Calculated properties

CuAg7 (No. 139) by GFN1-xTB (tight binding) -> bulk modulus K 110 GPa
C10H10Br4N2Pt (No. 12) by RS-DDH+SOC -> calculated energy gap 2.4 eV
MoNb2Se2Te4 (No. 156) by LDA (remark: doubtful: it includes the strain energy of another functional's geometry) -> formation energy per atom -0.5 eV atom⁻¹
In2AlN2P (No. 44) by RPA@r2SCAN -> formation energy per atom -0.4 eV atom⁻¹
Ta7Mo (C2/m) by r²SCAN -> length of lattice vector a 9.862 angstrom, b lattice parameter 4.641 angstrom, lattice parameter c 6.593 angstrom, mass density 15.92 g/cm3, average nearest-neighbour interatomic distance 2.790 angstrom, cell angle beta (conventional cell) 109.6 deg
gallium(II) sulfide (No. 166), +1% biaxial strain in the (10-10) plane by MN12-SX -> calculated minimum direct band gap 2.634 eV; vs expt.: GaS (3-layer polytype, R-3m): band gap 2.55 eV (film, room-temperature photoluminescence)
BiZnCaSb (No. 139), on the lattice of SrZnBiSb by r²SCAN -> C44 8.16 GPa, Voigt-Reuss-Hill Poisson ratio ν_VRH 0.289, polycrystalline longitudinal sound velocity 2.828 km/s, polycrystalline transverse sound velocity 1.540 km/s, Debye characteristic temperature from elastic data 166.4 K
AlWN3 (Pmc21) by SG4 -> absorption edge at α = 10 μm⁻¹ 1.845 eV, 589 nm reflectivity 29.39 %, refractive index n (λ = 589 nm) 3.101, 589 nm extinction coefficient 0.865, refractive index n (λ = 193 nm) 2.196, 193 nm extinction coefficient 1.549